Simulation summary

At the GGA-PBEsol level, CdTiAlGa (space group Pmmm) (1 + 1 superlattice) shows a mean atomic volume of 16 Å3/atom.

At the r²SCAN level, Rb2InGaAs2H2 (space group P3m1) (2 + 2 superlattice) shows a heat of formation of -0.5 eV atom⁻¹.

At the SOGGA level, HfSnTe4 (space group P3m1) (2 + 2 superlattice) shows a mean atomic volume of 29 Å3/atom.

At the PET-OMat-S (machine-learned potential) level, In2Al2PNSb2 (space group Pmm2) (1 + 1 superlattice) shows a heat of formation of -0.1 eV atom⁻¹.

At the r²SCAN+SOC level, GaInHf<sub>4</sub>C<sub>2</sub> (space group P-3m1) (superlattice with a 3 + 3 repeat) shows a calculated energy gap of 0.0 eV.

At the r²SCAN level, AlZnY<sub>2</sub> (space group P4/mmm) shows a density of states within about 0.4 eV of the Fermi energy of 0.546 states/eV per atom.

At the r²SCAN-L level, NiCr<sub>2</sub>B<sub>2</sub> (space group Immm) (remark: doubtful: it includes the strain energy of another functional's geometry) shows a heat of formation of -0.3 eV atom⁻¹.

At the r²SCAN level, AuAgBa<sub>4</sub>O<sub>4</sub>F<sub>2</sub> (space group C2/m) shows a heat of formation of -2.5 eV atom⁻¹.

At the GFN1-xTB (tight binding) level, NbSeS (space group P3m1) (superlattice with a 3 + 3 repeat) shows a density of states within about 0.4 eV of the Fermi energy of 0.997 states/eV per atom.

According to HSE, ZnMgSi (space group P4<sub>2</sub>/mmc) (superlattice with a 1 + 1 repeat) has a calculated energy gap of 0.0 eV.

At the HSE level, Ag<sub>2</sub>BaSb<sub>2</sub> (space group I4/mmm) shows a density of states within about 0.4 eV of the Fermi energy of 0.273 states/eV per atom.

According to GGA-PBEsol, Ni<sub>2</sub>CoFeZr<sub>2</sub>Hf<sub>2</sub> (space group Amm2) (superlattice with a 2 + 2 repeat) has a heat of formation of -0.4 eV atom⁻¹.

According to r²SCAN, AmOBr (space group P4/nmm) (remark: doubtful) has a calculated energy gap of 0.0 eV.

At the MACE-MPA-0 (machine-learned potential) level, Gd4BiSbO4 (space group P4/mmm) (1 + 1 superlattice) shows a mean atomic volume of 21 Å3/atom.

At the PBEsol+U level, Zn4SeTe3 (space group R3m) shows a hole effective mass m<sub>h</sub>* harmonically averaged over directions of 0.195 m0.

At the PET-OMat-S (machine-learned potential) level, Ni<sub>3</sub>PtFeMn (space group Pmmm) (superlattice with a 1 + 1 repeat) shows a mean atomic volume of 12 Å3/atom.

According to PET-OMat-S (machine-learned potential), V<sub>2</sub>TaTiGe<sub>2</sub> (space group P4mm) has a bulk modulus K of 169 GPa.

According to vdW-DF2, cubic AlLaO<sub>3</sub> has a calculated energy gap of 3.9 eV. When AlLaO3 (perovskite) is measured, the band gap is 5.6 eV (d-state bandgap).

At the HSE level, Cd<sub>2</sub>HgMgSe<sub>4</sub> (space group P222<sub>1</sub>) (superlattice with a 2 + 2 repeat) shows a calculated density of 5.590 g/cm^3, a ⟨d<sub>NN</sub>⟩ of 2.621 Å, a lattice parameter a of 6.092 Å, a unit-cell parameter b of 12.21 Å, a c lattice constant of 6.117 Å and an average distance from Mg to its 4 nearest neighbors of 2.580 Å.

According to HSE, Mo2RhCo (space group I4/mmm) has a heat of formation of 0.1 eV atom⁻¹.

According to rSCAN, Ta6AgAu (space group P4/mmm) (1 + 1 superlattice) has a density of states within about 0.4 eV of the Fermi energy of 0.849 states/eV per atom.

According to GGA-PBEsol, Co2CuSn (space group Amm2) has a calculated density of 9.810 g/cm^3, a ⟨d<sub>NN</sub>⟩ of 2.513 Å, a lattice parameter a of 4.185 Å, a unit-cell parameter b of 5.246 Å, a c lattice constant of 9.256 Å and an average distance from Co to its 12 nearest neighbors of 2.611 Å.

According to SevenNet-0 (machine-learned potential), PtCuCr<sub>6</sub> (space group P-4m2) (superlattice with a 2 + 2 repeat) has a mean atomic volume of 12 Å3/atom.

According to mBEEF, GaAlPt<sub>2</sub>Co<sub>2</sub>Mn<sub>2</sub> (space group P-4m2) (superlattice with a 1 + 1 repeat) has a calculated energy gap of 0.0 eV.

According to HISS, InPtBaGe<sub>2</sub> (space group I4mm) has a density of states within about 0.4 eV of the Fermi energy of 0.263 states/eV per atom.

At the OFR2 level, NbRuBa<sub>2</sub>O<sub>6</sub> (space group Fm-3m) shows a calculated energy gap of 0.0 eV.

According to PBEsol+DMFT, Co<sub>3</sub>Ir (space group Imm2) has a calculated energy gap of 0.0 eV.

According to r²SCAN, Fe2CoGe (space group F-43m) has a refractive index at 589 nm of 3.229, a refractive index at 193 nm of 2.112 and an extinction coefficient k at 193 nm of 2.009.

According to LAK, B2 RuV has a mean atomic volume of 14 Å3/atom. In the lab, RuV (Pm-3m) shows a volume of 13.50 Å³/atom (diffraction).

According to PET-MAD-S 1.6 (machine-learned potential), MoPtSi (space group Pnma) has a Hill-averaged shear modulus G<sub>H</sub> of 84.27 GPa, a Young's modulus (Voigt–Reuss–Hill average) of 226.1 GPa, a max. Γ phonon freq. (computed cell) of 461.3 1/cm, a VRH Poisson's ratio of 0.342, a polycrystalline longitudinal elastic wave velocity v<sub>l</sub> of 5.324 km s⁻¹ and a polycrystalline transverse sound velocity of 2.612 km s⁻¹.

At the vdW-DF-cx level, Ir<sub>3</sub>Cd<sub>3</sub>Nb<sub>2</sub> (space group R-3m) (superlattice with a 1 + 1 repeat) shows a heat of formation of 0.1 eV atom⁻¹.

At the r²SCAN+rVV10 level, rhombohedral Ni<sub>3</sub>C (remark: doubtful: the average over energy may be far from the value at the Fermi level itself, and can even change the other way) shows a density of states within about 0.4 eV of the Fermi energy of 0.585 states/eV per atom.